First-principles data

crystal  symmetry  case  method  remark  result  experiment
rock-salt ScN  Fm-3m  -  vdW-DF-cx  -  E_f -2.15 eV/atom  formation enthalpy = -68 kcal/mol, or -1.47 eV/atom (298 K)
IrSi3  P63mc  -  DFT-r2SCAN  -  net magnetization 0.00 μB per atom  -
cubic CdSe  F4̄3m  -  rev-vdW-DF2  -  mean atomic volume 29.0 Å³ per atom  CdSe (P63mc): volume = 28.05 Å³/atom (diffraction)
garnet-type Co₃Al₂Si₃O₁₂  -  -  DFT-r2SCAN  -  E_f -2.52 eV/atom  -
CsCl-type HfRu  -  -  optB86b-vdW  -  mean atomic volume 16.7 Å³ per atom  volume = 16.77 Å³/atom (diffraction)
rock-salt SnTe  Fm3̄m  -  MACE-MPA-0 (a learned potential that was trained on PBE), at its own relaxed structure and not DFT's  -  E_f -0.31 eV/atom  formation enthalpy = -61.1 kJ/mol (cubic)
B2 LuIr  -  -  vdW-DF-cx  -  length of lattice vector a 3.317 angstrom  a = 3.33 Å (CsCl type)
orthorhombic I  Cmce  -  optB88-vdW  -  mean atomic volume 41.3 Å³ per atom  volume = 41.15 Å³/atom (100 K, diffraction)
In₄(P₂S₆)₃  P2₁/c  -  HSEsol  -  mean atomic volume 22.8 Å³ per atom  volume = 22.39 Å³/atom (diffraction)
Gd₃Ga₅O₁₂ garnet  -  -  r2SCAN+rVV10  -  compression modulus 179 GPa  bulk modulus = 171.9 GPa (garnet, single crystal, 298 K, Hill average of single-crystal constants, adiabatic, ultrasonic pulse)
CsB₃O₅  P2₁2₁2₁  -  vdW-DF-cx  -  length of lattice vector a 6.225 angstrom; unit cell dimension b 8.528 angstrom; c-axis lattice parameter 9.119 angstrom  a = 6.18, b = 8.48, c = 9.17 Å (diffraction, on the paper's own axes)
BiTeCl  P6₃mc  geometry optimized at the r²SCAN+rVV10 level  r2SCAN+rVV10 with independent particles and HSE06's gap, where absorption reaches 1 per μm  -  calculated Eg^opt 2.13 eV  band gap = 0.7 eV (polar hexagonal layered, optical spectroscopy)
Rb₃Sb₂Br₉  P3̄m1  -  BLYP  -  length of lattice vector a 8.283 angstrom; c-axis lattice parameter 10.131 angstrom  a = 7.939, c = 9.718 Å (diffraction)
rock-salt NaF  Fm-3m  on the r2SCAN structure  r2SCAN with independent particles and G0W0's gap  -  ε∞ 1.66  electronic permittivity = 1.74 (rocksalt, long-wavelength electronic)
Hf₂SnC MAX phase  -  -  PBEsol, at 300 K with vibrations, on the crystal relaxed again in that  -  mean atomic volume 17.1 Å³ per atom  -
CuAl2-type Mn₂B  -  -  r2SCANh  -  mean atomic volume 9.5 Å³ per atom  volume = 9.29 Å³/atom (diffraction)
Tl-2212 (Tl₂Ba₂CaCu₂O₈)  -  -  B3LYP  -  mean atomic volume 15.5 Å³ per atom  volume = 14.52 Å³/atom (diffraction)
B1 SrS  -  -  r2SCANh  -  highest vibrational frequency at Γ including longitudinal-transverse optical splitting 292 cm-1; zone-center LO phonon frequency 292 cm-1  zone-centre LO phonon = 284 cm⁻¹ (NaCl type)
NaCl-type YbSe  -  -  BLYP  -  mean atomic volume 27.0 Å³ per atom  volume = 26.09 Å³/atom (diffraction)
corundum-type V₂O₃  -  -  DFT-r2SCAN  in its own antiferromagnetic order  net magnetization 0.00 μB per atom  -
Pb₂NbO₂(SeO₃)₂Cl  P2₁  -  rVV10  -  mean atomic volume 16.8 Å³ per atom  volume = 16.40 Å³/atom (293 K, diffraction)
AgGaTe2  I-42d  -  r2SCAN+D3  -  mean atomic volume 30.1 Å³ per atom  volume = 29.51 Å³/atom (diffraction)
OsAl2  I4/mmm  -  DFT-PBEsol  -  E_f -0.53 eV/atom  -
CsDyCdSe₃  Cmcm  -  r2SCAN0  -  mean atomic volume 31.8 Å³ per atom  volume = 31.00 Å³/atom (153 K, diffraction)